Computed values

HSE06 hybrid DFT gives CaZrHf2O7 [C2] (+1% biaxial strain in the (001) plane) a lowest optical phonon at the zone centre (negative if imaginary) of 62.70 cm⁻¹.
PBEsol+D3(BJ) gives GeP [C2/m] a density of states within about 0.4 eV of the Fermi level of 0.113 states/eV per atom.
DFT (PBEsol) gives ZrTiSi [I4/mmm] (ε_biax = +2.4% in the (001) plane) a density of states within about 0.2 eV of the Fermi level of 1.037 states/eV per atom, an energy relative to the unstrained cell of 16.83 meV/atom and a mean in-plane stress, positive in tension of 6.175 GPa.
DFT (PBEsol) predicts that KSnSb [R3m] has a volume of 35.9 Å³ per atom. In the lab, KSnSb (P63mc) shows a volume of 35.89 Å³/atom (diffraction).
DFT (PBEsol) predicts that Ti2PdAgAl2 [P-6m2] has a resistivity times mean free path, ρλ (in the basal plane) of 30.83 10⁻¹⁶ Ω m², a resistivity times mean free path, ρλ (along c) of 4.491 10⁻¹⁶ Ω m², a Poisson's ratio (Hill average) of 0.324, a longitudinal speed of sound in a polycrystal of 5.675 km/s, a transverse speed of sound in a polycrystal of 2.894 km/s and an elastic Debye temperature of 387.0 K.
HSE06 hybrid DFT gives KRbH2F4 [I422] a volume of 15.0 Å³ per atom.
LDA (VWN) gives GdAgGa2Al [I-4m2] a net magnetic moment of 1.40 μB per atom.
r2SCAN+SOC predicts that NbAu [Pmma] (using the NbPt cell parameters) has a density of states within about 0.2 eV of the Fermi level of 0.650 states/eV per atom.
PET-OMAD-S (machine-learned potential) gives Cu2AgC3N3S3 [Cm] a transverse speed of sound in a polycrystal of 1.963 km/s and an elastic Debye temperature of 251.2 K.
DFT (PBEsol) predicts that Mg2Cd3ZnTe6 [C222] has a lowest optical phonon at the zone centre (negative if imaginary) of 36.76 cm⁻¹.
HSE12 gives Ni3Al2Si [P4/mmm] a density of states within about 0.2 eV of the Fermi level of 0.225 states/eV per atom.
evGW0@PBEsol predicts that HgAl2Te4 [P-42m] has a computed smallest direct gap of 1.572 eV.
PBEsol0 gives BeZnS2 [P3m1] (-3% uniaxial strain along [1-100], other dimensions held) a computed band gap of 4.52 eV.
MACE-MPA-0 (machine-learned potential) predicts that Zn4NiAu [P4/mmm] has a formation energy of -0.17 eV per atom.
WC predicts that Ca3NbO4 [P2/c] has a density of states within about 0.4 eV of the Fermi level of 0.176 states/eV per atom.
mBEEF predicts that Zr3As4 [I-43d] has a density of states within about 0.4 eV of the Fermi level of 0.216 states/eV per atom.